With GGA-PBEsol, we obtain for CaPd2As2 in I4/mmm an electronic density of states near the Fermi level (within about 0.2 eV) of 0.364 states/eV per atom, an intraband plasma frequency ωp (isotropic average) of 4.957 eV, a Drude plasma frequency for light polarized in the basal plane of 4.380 eV, a Drude plasma energy ħω_p along the c axis of 5.945 eV, a direction-averaged ρλ of 14.14 10⁻¹⁶ Ω m² and a basal-plane ρλ of 17.37 10⁻¹⁶ Ω m².

Calculations on W2Mo2SSe7 in P3m1 (-1% biaxial strain in the (0001) plane) with GFN1-xTB (tight binding) yield a conduction-band effective mass of 0.96 m_e.

Calculations on NiVAsO6 in Cc with HSE06 yield a calculated energy band gap of 3.48 eV.

Calculations on Cd2STe in R3m (uniaxial strain ε = +3% along [1-100]) with LAK yield a calculated Eg^dir of 0.513 eV.

With PW91, we obtain for Cu in Fm-3m a C44 of 75.44 GPa, a νH of 0.342, a longitudinal wave speed cL in a polycrystal of 4.818 km s⁻¹, a S-wave velocity of the polycrystalline material of 2.362 km s⁻¹ and a θD^el of 344.7 K. Measurements on it find a C44 of 75.8 GPa (fcc), a Poisson's ratio of 0.34 (fcc, 293 K), a longitudinal speed of sound of 4760 m/s (fcc), a transverse speed of sound of 2.33 km/s (annealed) and a Debye temperature of 315 K (3-layer polytype, calorimetric, Debye curve matched to heat capacity at half of 3R).

With r²SCAN, we obtain for Ga2Al2PAs3 in P-4m2 (biaxially strained by +1% in the (001) plane) a conduction-band effective mass of 0.20 m_e.

Calculations on CaFe2HfO6 in R32 with revTPSS yield a magnetic moment of 0.59 μ_B/atom.

With GGA-PBE, we obtain for delta′-NbN (initial space group P63/mmc, form 2) a calculated energy band gap of 0.00 eV. When NbN (Fm-3m) is measured, the band gap is 0 eV (a metal, no gap).

Calculations on ScCu3In2O6 in C2/m (biaxially strained by -1.2% in the (001) plane) with MACE-MPA-0 (machine-learned potential) yield a strain-induced change in total energy of 2.207 meV atom⁻¹ and an average in-plane normal stress (+ tensile, − compressive) of -2.165 GPa.

Calculations on Li6NAs in P-6m2 with PET-OMat-S (machine-learned potential) yield a volume per atom of 12.5 A^3/atom.

Calculations on LiH2N in I-4 with PBE+D3(BJ) yield a lowest zone-center optical phonon frequency (negative if imaginary) of 125.7 cm^-1, a mean electronic dielectric constant ε∞ of 2.788, a n∞ (orientational average) of 1.670 and a signed birefringence (nε − nω) of 0.016.

With GGA-PBEsol, we obtain for hcp Cd a crystallographic density Dx of 8.851 g/cm³, an avg. NN distance rNN of 2.937 angstrom, a cell parameter a of 2.937 angstrom, a unit cell dimension c of 5.647 angstrom and a mean Cd-site bond distance (CN = 12) of 3.115 angstrom. When it is measured, the density is 8650 kg/m³ (hcp, 293 K) and a = 2.979, c = 5.617 Å (293 K).

With GGA-PBE, we obtain for CuZnAlP2 in Pmmm (in the CuZnAlAs2 lattice) an avg. NN distance rNN of 2.535 angstrom and a mean P-site bond distance (CN = 6) of 2.559 angstrom.

Calculations on Nb5CN4 in R-3m with revTPSS (remark: doubtful: it includes the strain energy of another functional's geometry) yield an E_form of -1.01 eV per atom.

With r²SCAN, we obtain for cubic perovskite PbZrO3 (remark: without LO-TO splitting) a highest phonon wavenumber at q = 0 (without LO–TO splitting) of 546 cm^-1.

With HSE06, we obtain for MnTe in Fm-3m (remark: not the ground state) a magnetic moment of 2.48 μ_B/atom.

Calculations on WMoSe2Te2 in P3m1 (+2% biaxial strain parallel to (0001), zero out-of-plane strain) with GW (G₀W₀@PBE) (remark: doubtful: the step to a band edge, which was taken from another method's bands, may not hold here) yield a calculated energy band gap of 0.89 eV.

Calculations on InGaAlP3 in P3m1 (+2.4% shear strain between [1-100] and [0001]) with SevenNet-l3i5 (machine-learned potential) yield a strain-induced change in total energy of 1.262 meV atom⁻¹ and a τ_shear of 0.751 GPa.

Calculations on quartz (SiO2) in P3_121 with CHGNet 0.3.0 (machine-learned potential) yield a C44 of 43.40 GPa, a νH of 0.172, a longitudinal wave speed cL in a polycrystal of 6.297 km s⁻¹, a S-wave velocity of the polycrystalline material of 3.962 km s⁻¹ and a θD^el of 541.1 K. Experiment gives it a C44 of 57.94 GPa (quartz, single crystal, constant electric field), a Poisson's ratio of 0.077 (quartz, single crystal, isotropic average), a longitudinal speed of sound of 5900 m/s, or 5.9 km/s (quartz), a transverse speed of sound of 4.09 km/s (295 K, Voigt-Reuss-Hill average of measured elastic constants) and a Debye temperature of 560 K (quartz, single crystal, low-temperature limit).

With r²SCAN, we obtain for Ag6InSn in P4/mmm (-3% biaxial strain in the (001) plane) a volume per atom of 18.3 A^3/atom.

Calculations on L12 VRh3 with r²SCAN yield a lowest zone-center optical phonon frequency (negative if imaginary) of 130.1 cm^-1.

Calculations on Ag3Bi2SbS6 in P-3m1 with RPBE+D3 yield a conduction-band effective mass of 0.24 m_e.

With GGA-PBEsol, we obtain for Al2B2N3P in Amm2 a crystallographic density Dx of 3.122 g/cm³, an avg. NN distance rNN of 1.770 angstrom, a cell parameter a of 3.003 angstrom, a b of 5.953 angstrom, a unit cell dimension c of 8.841 angstrom and a mean Al-site bond distance (CN = 4) of 1.968 angstrom.

With optB88-vdW, we obtain for cubic HfO2 a calculated Eg^dir of 4.033 eV. As measured, HfO2 (phase not stated) has a smallest direct gap of 5.9 eV.